Computed values

Formula	Symmetry	Case	Method	Result	experiment
TlNiCl3	Pm-3m, No. 221	transition: Néel	r2SCAN linear response, Monte Carlo	Néel temperature by linear response 458 K	TlNiCl3 (P63/mmc): Néel temperature = 13 K (magnetic susceptibility)
BaSe (barium selenide)	Cmcm, No. 63	gap: G0W0, wavelength: 589, thickness: 500	r2SCAN+rVV10 with independent particles and G0W0's gap, at long wavelengths	long-wave refractive index by independent particles 2.25; long-wave birefringence by independent particles 0.043	BaSe (cubic, Fm-3m): refractive index = 2.268 (at 589 nm, 298 K)
Ba2LuBiO6	C2/m, No. 12	-	GGA-PBE	volume 15.9 Å³ per atom	-
CsTaS3	P63mc, No. 186	-	r2SCAN+rVV10	density 4.96 g/cm³; energy above competing phases 13 meV/atom; cohesive energy 5.03 eV/atom	-
C1b MnPtSn	-	-	r2SCAN+rVV10	volume 19.7 Å³ per atom	volume = 20.48 Å³/atom (diffraction)
ordered Cs0.5Rb0.5VF3	Fm-3m, No. 225	-	r2SCAN+U	volume 15.2 Å³ per atom	-
CsCrCl3 (cesium chromium trichloride)	Cmcm, No. 63	-	r2SCAN+U	density 3.37 g/cm³; energy above competing phases 13 meV/atom	-
Pb2TiTcO6	Imma, No. 74	-	r²SCAN	density 7.96 g/cm³; energy above competing phases 74 meV/atom; cohesive energy 5.31 eV/atom; states at Fermi level 0.24 per eV per atom	-
Sc3B2N4	P-1, No. 2	-	r²SCAN	shear modulus 125 GPa; Young's modulus 304 GPa	-
Be2GaBS5	P1, No. 1	-	a learned potential, on a structure that the potential relaxed and DFT didn't	volume by a learned potential, on a structure that it relaxed and DFT didn't 15.94 Å³ per atom; formation energy by a learned potential, on a structure that it relaxed and DFT didn't -0.936 eV per atom; energy above rivals by a learned potential, on a structure that it relaxed and DFT didn't 41 meV per atom	-
paraelectric tin hypothiodiphosphate	-	-	r2SCAN+rVV10	magnetic moment 0.00 μB per atom	-
ordered YCuSe0.5S1.5	P-1, No. 2	-	r²SCAN	volume 19.2 Å³ per atom	-